First-principles data

La2Ni3 [Cmce, No. 64], uniaxial strain ε = -1% along [001] / LDA / V/N: 17.9 Å3/atom [experiment: unstrained La2Ni3 (Cmce): volume = 19.68 Å³/atom (diffraction)]